SnGeBi4Te8 (Cm), sheet, 1 layer | PBE+D3 (remark: doubtful) | ionisation energy 5.06 eV
Sr2Sc2CAs2 (P-6m2), Ge substituting for C, 1 in 4 | SCAN | near-Fermi-level density of states (DOS, window half-width ≈ 0.4 eV) 0.326 states/eV per atom
Br1 O1 Ti1 (Pmmn), 2D slab, 1L | SevenNet-l3i5 (machine-learned potential) (remark: doubtful: it includes the strain energy of another functional's geometry) | formation enthalpy -2.20 eV atom⁻¹
C6 Si5 Zr1 (R3), neutral silicon vacancy (site 3 of 3), calculated in a cell of 24 atoms | DFT (LDA) (remark: doubtful: the moment doesn't fit the electron count, so bands are partly filled on this k-mesh) | M_tot per cell 1.36 Bohr magnetons | maximum site-projected spin moment 0.451 Bohr magnetons
Ge1 Si3 (R3m), (112̄0)-oriented surface, hydrogen-terminated film, 15.5 Å thick | HSE06@PBE | electron affinity 3.42 eV
Ge2SiC (P-4m2) | DFT-PBEsol | near-Fermi-level density of states (DOS, window half-width ≈ 0.4 eV) 0.099 states/eV per atom
Nb1 Ta1 (Cmmm) | DFT-PBEsol | near-Fermi-level density of states (DOS, window half-width ≈ 0.2 eV) 1.380 states/eV per atom | ⟨vF⟩ 5.454 10⁵ m/s
Mo1 Nb1 Se2 Te2 (P6̄m2), antimony atom occupying a niobium lattice site, substitution level 1/4 | r2SCAN+rVV10 | lattice parameter a 3.576 Å | cell length c 13.33 Å | average distance from the dopant site to its 6 nearest neighbors 2.772 Å | volume change per atom 3.491 %
Ge2 Rh2 Sr1 (I4/mmm), (101)-oriented surface, d_slab = 3.9 Å | DFT-PBE | average distance from each atom to its closest neighbor 2.558 Å | height difference between the highest and lowest nuclei in the film 3.310 Å | minimum interatomic distance 2.350 Å
Ni2 P2 S3 Te3 (Cm), 2D slab, 1L | DFT (LDA) | near-Fermi-level density of states (DOS, window half-width ≈ 0.2 eV) 0.418 states/eV per atom
Li2AgGe (R-3m) | rev-vdW-DF2 | near-Fermi-level density of states (DOS, window half-width ≈ 0.4 eV) 0.184 states/eV per atom
rock-salt CsCl, (001)-oriented surface, d_slab = 13.8 Å | DFT-PBEsol | average distance from each atom to its closest neighbor 3.403 Å | height difference between the highest and lowest nuclei in the film 10.29 Å | minimum interatomic distance 3.399 Å
I1 S1 Sb1 (Pnma) | PBE+D3(BJ) | volume 28.8 Å3/atom; vs observed: volume = 29.49 Å³/atom (diffraction)
Co1 Ga4 Th1 (Cmcm), (110)-oriented surface, d_slab = 8.0 Å | DFT-r2SCAN | theoretical band gap 0.00 eV; vs observed: bulk Co1 Ga4 Th1 (Cmcm): band gap = 0 eV (metallic, no gap)
ScInAlGaO6 (R3) | MACE-MPA-0 (machine-learned potential) | incompressibility 183 GPa
As1 Ga1, (110)-cut slab, approximately 10 Å thick | HSE06@PBE | ionisation energy 5.31 eV